RbVOF3 (Pbam): calculated and measured properties

Volume. Calculations give 16.04 Å³/atom with r2SCAN+U. In the lab it is 15.86 Å³/atom (93 K, diffraction).